With PET-MAD-S 1.6 (machine-learned potential), we obtain for Li6Sn5Al [No. 156] (remark: without LO-TO splitting) a highest-frequency Γ mode without LO–TO splitting of 334 cm⁻¹.
With PBE, we obtain for LaCuOS [No. 129] (+1.5% biaxial strain in the (110) plane) (remark: without LO-TO splitting) a highest-frequency Γ mode without LO–TO splitting of 456 cm⁻¹.
Calculations on a sheet of GaS with PBEsol (remark: without LO-TO splitting) yield a highest-frequency Γ mode without LO–TO splitting of 355 cm⁻¹.
With PET-OMAD-S (machine-learned potential), we obtain for GaSb [Pa-3] (remark: without LO-TO splitting) a highest-frequency Γ mode without LO–TO splitting of 199 cm⁻¹. Experimentally, GaSb (zinc blende, F-43m) has a highest zone-centre phonon of 225.6 cm⁻¹ (Raman scattering).